Calculated properties

1. B2 ScCu (Pm-3m): DFT (PBE) unit-cell parameter a 3.259 Å, calculated density 5.203 g cm⁻³, average nearest-neighbor distance 2.823 Å [measured: a = 3.257 Å (experimental lattice constant quoted from earlier work)]
2. Cs2CaH2Cl2 (P4/mmm): PBE+D3(BJ) calculated direct gap Eg,dir 3.874 eV